Formula	Space group	System	Functional	Remark	Result	experiment
AlGa4NAs4	R3m	-	r2SCAN+SOC	-	electronic DOS in a window of about ±0.2 eV centered on the Fermi energy 0.019 states/eV per atom	-
Mn₂Pb	#189	-	MACE-MPA-0 (machine-learned potential)	without LO-TO splitting	maximum zone-center phonon frequency (no LO-TO splitting) 183 cm^-1	-
Nb₁₆CuPt	#65	under biaxial strain of +1.6% in the (010) plane	r²SCAN	-	length of lattice vector a 10.09 angstrom; cell length b 13.53 angstrom; lattice parameter c 4.671 angstrom; density 9.089 g/cm³; avg. NN distance r_NN 2.777 angstrom; shortest Pt–neighbor distance in the first coordination shell 2.809 angstrom	-
Ca2BO3F	R-3c	-	GGA-PBEsol	-	mean atomic volume 21.8 Å³/atom	-
AgHg₂InSe₂S₂	#7	-	r²SCAN	-	density 6.499 g/cm³; avg. NN distance r_NN 2.543 angstrom; length of lattice vector a 7.280 angstrom; cell length b 8.537 angstrom; lattice parameter c 8.546 angstrom; angle between the a and c axes of the conventional cell 125.5 degrees	-
WSnSeS₃	-	2D slab, in the WReSeS₃ lattice	SOGGA	-	electronic DOS in a window of about ±0.2 eV centered on the Fermi energy 0.457 states/eV per atom	-
In2Te3	Fddd	-	GGA-PBEsol	-	mean atomic volume 31.3 Å³/atom	In2Te3 (F-43m): volume 35.18 Å³/atom (diffraction)
CrSn4C5	P3m1	-	HSE	-	total magnetic moment per atom 0.20 μB per atom	-
Sn2PtS6	P-3m1	-	PET-OMat-S+D3(BJ) (machine-learned potential)	-	G_H 26.53 GPa; aggregate Young's modulus Y (VRH) 65.80 GPa; elastic stiffness coefficient c11 152.5 GPa; elastic stiffness coefficient c12 44.13 GPa; elastic stiffness coefficient c13 20.13 GPa; elastic stiffness coefficient c33 29.42 GPa	-
Zr₅Al₂C₃	#166	-	GGA-PBEsol	-	E_form -0.77 eV per atom	-
AuNiS₂	#194	-	PET-OMat-S (machine-learned potential)	-	G_H 26.60 GPa; aggregate Young's modulus Y (VRH) 72.37 GPa; relative energy vs. the C2/c polymorph -28.73 meV per atom; Poisson's ratio (Voigt–Reuss–Hill average) 0.360; polycrystalline P-wave velocity 4.038 km/s; aggregate shear-wave velocity V_S 1.886 km/s	-
Mo7Ni	Im-3m	-	PET-OMat-S (machine-learned potential)	-	E_form 0.09 eV per atom	-
3R-Nb₂CS₂	-	-	PBEsol+DMFT	-	largest long-lived d-shell local moment in the paramagnetic state 0.076 μ_B; largest equal-time local magnetic moment of any d shell 1.659 μ_B; quasiparticle mass renormalization 1.048	-
Ba₂FeNbO₆	#123	initial symmetry P4/mmm	GGA-PBEsol	-	electronic DOS in a window of about ±0.2 eV centered on the Fermi energy 0.262 states/eV per atom; spin polarization near E_F -41.28 %; maximum site-projected spin moment 3.255 μ_B	-
ordered Sr₀.₂₅Ca₀.₇₅Po	#221	under biaxial strain of +0.5% in the (110) plane	GGA-PBEsol	-	mean atomic volume 35.2 Å³/atom	-
MgZrPd₂	#225	-	r²SCAN	-	mean atomic volume 17.3 Å³/atom	-
SrCaNb₂O₆	#31	uniaxial [010] strain of +0.75%	r²SCAN	-	mean atomic volume 12.7 Å³/atom	-
HgZnSeTe	#115	-	PET-OMat-S (machine-learned potential)	-	lowest zone-centre optic mode frequency (negative when imaginary) 25.49 cm^-1	-
Ru₃PtNiAl₅	#99	-	HSE	-	E_form -0.97 eV per atom	-
HfTi2Te6	P-31m	-	HSE06+D3(BJ)	doubtful: the average over energy may be far from the value at the Fermi level itself, and can even change the other way	electronic DOS in a window of about ±0.2 eV centered on the Fermi energy 0.239 states/eV per atom	-
ordered Mg₀.₅Zn₀.₅O	#59	-	r²SCAN	-	calculated E_g 3.10 eV	Mg0.5Zn0.5O (alloy, P63mc): band gap 4.5 eV (film)
NbWSe₂Te₂	#156	under biaxial strain of +0.5% in the (0001) plane	rev-vdW-DF2	-	strain energy E_s 0.529 meV per atom; average in-plane normal stress (+ tensile, − compressive) 0.802 GPa	-
MoRu4Al3	Fmmm	-	SCAN+rVV10	-	calculated E_g 0.00 eV	-
MnCN₂	#194	-	PBEsol+DMFT	not the ground state	calculated E_g 3.13 eV	MnCN2 (R-3m): band gap 3.4 eV (powder, 295 K, N K-edge X-ray emission and absorption)